First-principles data

| formula | symmetry | system | theory | remark | calculated band gap [eV] | observed |
|---|---|---|---|---|---|---|
| α-lead(II) oxide | - | biaxially strained by +3% in the (110) plane | HSE06 | - | 2.20 | unstrained PbO (tetragonal alpha-PbO (litharge), P4/nmm): band gap 1.8 eV (single crystal, reflectivity) |
| orthorhombic Ta2NbV3Mn6 | Cmmm, No. 65 | biaxially strained by +1% in the (010) plane | BLYP | - | 0.00 | - |
| orthorhombic Sc2PdLi | Immm, No. 71 | - | HISS | - | 0.00 | - |
| tetragonal TaGeSi | P4/mmm, No. 123 | - | HISS+SOC | - | 0.00 | TaGeSi (phase not stated): band gap 0 eV (metallic, no gap) |
| monoclinic ordered BCl1.5I1.5 | Pm, No. 6 | under 1.5 GPa pressure | r²SCANh | - | 3.78 | - |
| monoclinic Y2Si3N6 | C2/m, No. 12 | - | HSE06 | - | 3.32 | - |
| Cd3Be3Se5Te | P3m1 | - | r2SCAN | - | 1.55 | - |
| tetragonal Pt2Pd | I4/mmm, No. 139 | - | PBEsol | - | 0.00 | - |
| KBr2 | C2/m | +1.5% biaxial strain in the (100) plane | r2SCAN | doubtful: this method may have relaxed the cell to another structure than the given one | 2.45 | - |
| orthorhombic TiNbSi2 | Immm, No. 71 | same cell size and shape as TiVSi2 | HSE06 | - | 0.00 | - |
| PbBi2TiO6 | R3 | on the lattice of PbBi2ZrO6 | HSE06 | - | 3.27 | - |
| tetragonal AgLiIn2Se4 | I-4, No. 82 | - | PBE0+SOC | - | 2.34 | - |